{"compound": "niobium oxide Nb12O29", "space_group": "C2/m, #12", "method": "rev-vdW-DF2", "remark": "has imaginary modes; open d shells are described poorly without a U", "volume per atom [A^3/atom]": 14.2, "expt.": "volume = 13.96 Å³/atom (diffraction)"}
{"compound": "tantalum boride Ta5B6", "space_group": "Cmmm, #65", "method": "rev-vdW-DF2", "volume per atom [A^3/atom]": 10.7, "expt.": "volume = 10.61 Å³/atom (diffraction)"}
{"compound": "niobium boride Nb3B2", "space_group": "P4/mbm, #127", "method": "rev-vdW-DF2", "volume per atom [A^3/atom]": 12.6}
{"compound": "MoCl5", "space_group": "P-1", "method": "rev-vdW-DF2", "remark": "has imaginary modes; open d shells are described poorly without a U", "volume per atom [A^3/atom]": 25.1, "expt.": "MoCl5 (C2/m): volume = 25.90 Å³/atom (diffraction)"}
{"compound": "zinc-blende CuCl", "space_group": "F-43m, #216", "method": "rev-vdW-DF2", "remark": "has imaginary modes", "volume per atom [A^3/atom]": 19.5, "expt.": "volume = 19.90 Å³/atom (diffraction)"}
{"compound": "orthorhombic SiP", "space_group": "Cmc21", "method": "rev-vdW-DF2", "volume per atom [A^3/atom]": 20.7, "expt.": "volume = 20.64 Å³/atom (293 K, diffraction)"}
{"compound": "iridium silicide Ir3Si4", "space_group": "Pnma, #62", "method": "rev-vdW-DF2", "volume per atom [A^3/atom]": 14.7}
{"compound": "D023 Al3Zr", "space_group": "I4/mmm, #139", "method": "rev-vdW-DF2", "volume per atom [A^3/atom]": 17.4, "expt.": "volume = 17.28 Å³/atom (diffraction)"}
{"compound": "cobalt phosphide CoP2", "space_group": "P2_1/c, #14", "method": "rev-vdW-DF2", "volume per atom [A^3/atom]": 13.1}
{"compound": "CdCl2-type CoCl2", "method": "rev-vdW-DF2", "remark": "open d shells are described poorly without a U", "volume per atom [A^3/atom]": 20.4, "expt.": "volume = 21.09 Å³/atom (diffraction)"}
{"compound": "palladium phosphide Pd15P2", "space_group": "R-3, #148", "method": "rev-vdW-DF2", "volume per atom [A^3/atom]": 15.0, "expt.": "volume = 14.65 Å³/atom (diffraction)"}
{"compound": "Cr3Si-type Mo3Si", "method": "rev-vdW-DF2", "volume per atom [A^3/atom]": 14.6, "expt.": "volume = 14.58 Å³/atom (diffraction)"}
{"compound": "Co", "space_group": "Fm-3m, #225", "method": "RPBE", "volume per atom [A^3/atom]": 11.2, "expt.": "volume = 11.13 Å³/atom (diffraction)"}
{"compound": "tantalum phosphide Ta2P", "space_group": "Pnnm, #58", "method": "rev-vdW-DF2", "volume per atom [A^3/atom]": 15.8}
{"compound": "Magnéli phase V5O9", "space_group": "P-1, #2", "method": "rev-vdW-DF2", "remark": "open d shells are described poorly without a U", "volume per atom [A^3/atom]": 10.0, "expt.": "volume = 10.00 Å³/atom (diffraction)"}
{"compound": "A15 AlNb3", "method": "rev-vdW-DF2", "volume per atom [A^3/atom]": 17.3}